Within PET-OMat-S (machine-learned potential), ScLiC2 (space group P4/nmm) is found to have a C44 of 66.86 GPa, an isotropic Poisson ratio (VRH) of 0.203, a longitudinal sound speed in the polycrystalline material of 8.180 km s⁻¹, a polycrystalline transverse sound velocity of 4.992 km s⁻¹ and a Debye temperature from elastic constants of 743.0 K.
columbite titanium dioxide was studied in DFT (PBEsol), where its volume equals 10.1 Å³/atom. Experiment gives TiO2 (P42/mnm) a volume of 10.39 Å³/atom (diffraction).
Sc3GaN4 (space group P4/mmm) was studied in SevenNet-0 (machine-learned potential), where its Hill shear modulus equals 124.8 GPa, its Young's modulus E in the Hill approximation equals 316.1 GPa, its C11 equals 406.0 GPa, its C12 equals 143.5 GPa, its C13 equals 142.0 GPa and its C33 equals 366.1 GPa.
Within r²SCAN+rVV10, In3GaP4 (space group No. 215) (remark: doubtful: it includes the strain energy of another functional's geometry) is found to have a formation enthalpy of -0.36 eV per atom.
Within optB86b-vdW, Cs2TeCl6 (cesium tellurium chloride) (space group No. 225) (at 1 gigapascals) is found to have a computed bandgap energy of 2.48 eV. When Cs2TeCl6 (Fm-3m) at ambient pressure is measured, the optical gap is 2.51 eV (powder, optical absorption edge).
MgZnO2 (space group No. 12) (at 7.5 gigapascals) was studied in DFT (PBEsol), where its volume equals 9.2 Å³/atom.
RbCoNiF6 (space group No. 74) was studied in PBE+U, where its a equals 7.277 Å, its unit-cell parameter b equals 7.353 Å and its unit-cell edge length c equals 10.26 Å.
Within HSE06 hybrid DFT, an atomically thin sheet of ZnBi2Te4 is found to have an E_vac − E_VBM of 5.35 eV.
Within HSE06@PBE, Y3Si6N11 (space group No. 100) (+1.5% biaxial strain parallel to (001)) is found to have a computed bandgap energy of 4.35 eV.
Within HSE06 hybrid DFT, ScN (scandium nitride) (space group No. 216) (in the unit cell of GaN) is found to have a computed minimum direct energy gap of 3.534 eV. In the lab, unstrained ScN (rock-salt, Fm-3m) shows a smallest direct gap of 2.1 eV.
rutile tin dioxide (space group No. 136) was studied in r2SCAN meta-GGA, where its a equals 4.760 Å, its unit-cell edge length c equals 3.201 Å, its ρ equals 6.902 g/cm3, its average nearest-neighbor distance ⟨dNN⟩ equals 2.059 Å, its minimum first-shell distance around Sn equals 2.059 Å and its longest Sn–neighbour distance in the first coordination sphere equals 2.066 Å. When it is measured, a = 4.75, c = 3.19 Å (rutile type) and the density is 6.85 g/cm³ (tetragonal, 298 K).
Within PW91, K2Mg3Ga3 (space group R3m) is found to have a density of states within about 0.2 eV of the Fermi energy of 0.334 states/eV per atom.